Simulation summary

crystal; space group; lab value; method; result
monoclinic F15TiZr3; C2/c; -; r2SCAN+U; "valence band edge splitting ΔE_v between spin channels 4.12 eV; opposite-spin CBM relative to the overall CBM 0.22 eV"
monoclinic Br6LiMo; C2/m; -; r2SCAN+U+rVV10; "intralayer electron effective mass 0.76 m_0; n-type DOS effective mass 1.7 m_0; effective density of states at the conduction band edge at 300 K 5.5e+19 cm^-3; CB1–CB2 separation within the CBM spin channel 0.32 eV; energy separation to the opposite-spin conduction band minimum 1.55 eV; hole effective mass m_h* 2.8 m_0"
monoclinic BaGeSe3; C2/m; -; HSE06; calculated band-gap energy 2.15 eV
MgSn5; C2/m; -; r2SCAN; "average volume of magnesium atoms by Bader partitioning 8.6 Å³; average volume of tin atoms by Bader partitioning 29.5 Å³"
monoclinic Mo2O7Zn; P2_1; -; r2SCAN; "avg. Bader charge (Zn) 1.47 e; avg. Bader charge (Mo) 2.77 e; avg. Bader charge (O) -1.00 e"
trigonal Br3Cl4Nb3S; P3m1; -; r2SCAN+rVV10; "Nb 4d PDOS per atom integrated over occupied states 3.9; S 3p PDOS per atom integrated over occupied states 4.3; occupied S 3p band center relative to the valence band maximum -3.09 eV; Br 4p PDOS per atom integrated over occupied states 5.1; occupied Br 4p band center relative to the valence band maximum -3.93 eV; Cl 3p PDOS per atom integrated over occupied states 5.4"
hexagonal Si2Ta; -; C11 = 375.3 GPa (resonant ultrasound spectroscopy), C12 = 78.4 GPa (resonant ultrasound spectroscopy), C13 = 90.1 GPa (resonant ultrasound spectroscopy), C33 = 467.7 GPa (resonant ultrasound spectroscopy), C44 = 143.7 GPa (295 K, resonant ultrasound spectroscopy); r2SCAN; "C11 383 GPa; C12 75.9 GPa; C13 92.3 GPa; C33 493 GPa; C44 149 GPa"
tetragonal Ag4La3Mg; P4/mmm; -; r2SCAN; "abs. cross section per particle volume (small sphere in water, 400–700 nm) 27 μm²/μm³; abs. cross section per particle volume (small sphere in water, 700–1350 nm) 5.8 μm²/μm³"
orthorhombic BaNiO5Tm2; Immm; -; r2SCAN+U; "Ba 5p PDOS per atom integrated over occupied states 5.9; occupied Ba 5p band center relative to the valence band maximum -11.85 eV; Tm 5d PDOS per atom integrated over occupied states 1.3; occupied Tm 5d band center relative to the valence band maximum -3.25 eV; Ni 3d PDOS per atom integrated over occupied states 8.2; occupied Ni 3d band center relative to the valence band maximum -2.96 eV"
orthorhombic B3Ba3BrO9Pb2; C222_1; -; r2SCAN; effective mass of electrons 3.20 m_0
Lu11Y5O24; P1; -; r2SCAN; "C45 9.4 GPa; C46 0.0 GPa; C56 -0.2 GPa"
Rb4HCl3; Cmmm; -; r2SCAN+rVV10; mean atomic volume 33.5 Å^3/atom